WO3 (space group P21/c) was studied in PET-OMat-S (machine-learned potential), where its volume equals 14.3 Å³ per atom. In experiments on WO3 (P4/nmm), the volume is 13.83 Å³/atom (diffraction).

Within DFT-PBEsol, ordered Mg0.5Zn0.5S (space group No. 59) is found to have a volume of 16.6 Å³ per atom.

Within MACE-MPA-0+D3(BJ) (machine-learned potential), wolframite-type nickel molybdate ((001)-plane biaxial strain: -2%) (remark: not the ground state) is found to have a volume of 10.6 Å³ per atom.

Within DFT-PBEsol, CuAu3In8 (space group No. 221) is found to have a volume of 22.5 Å³ per atom.

Mg2CdTeO6 (space group No. 146) was studied in PBEsol+D3, where its volume equals 11.3 Å³ per atom.

Within PET-OMAD-S (machine-learned potential), Ruddlesden-Popper Ba2ZrO4 (space group I4/mmm) is found to have a volume of 16.6 Å³ per atom. Experimentally, Ba2ZrO4 (I4/mmm) has a volume of 17.16 Å³/atom (diffraction).

Bi2S2BrI (space group Pmm2) was studied in r²SCAN+D3(BJ), where its volume equals 33.0 Å³ per atom.

fcc gold (-0.75% uniaxial deformation along [111]) was studied in DFT-PBEsol, where its volume equals 17.0 Å³ per atom. Measurements on unstrained Au (Fm-3m) find a volume of 16.88 Å³/atom (293 K, diffraction).

Within DFT-r2SCAN, Mo2IrSi3 (space group No. 123) is found to have a volume of 13.5 Å³ per atom.

Sc2GaAlN4 (space group I-4) (+2.4% biaxial strain in the (001) plane) was studied in MACE-MPA-0 (machine-learned potential), where its volume equals 12.9 Å³ per atom.

Within DFT-PBEsol, Mg2Zn4Se3Te3 (space group P3m1) is found to have a volume of 26.5 Å³ per atom.

Within MACE-MPA-0 (machine-learned potential), Li3POSe3 (space group No. 8) is found to have a volume of 19.9 Å³ per atom.

Within PET-OMAD-S (machine-learned potential), BaCd2C3N6 (space group No. 12) is found to have a volume of 14.8 Å³ per atom.

ordered SrInP0.5As0.5 (space group No. 187) was studied in DFT-r2SCAN, where its volume equals 28.6 Å³ per atom.

Within r²SCAN+D3(BJ), rock-salt niobium monocarbide ((110)-plane biaxial strain: +1%) is found to have a volume of 11.3 Å³ per atom. When unstrained NbC (Fm-3m) is measured, the volume is 11.16 Å³/atom (diffraction).

Within PET-MAD-S 1.6+D3(BJ) (machine-learned potential), RaS (space group Fm-3m) is found to have a volume of 35.5 Å³ per atom.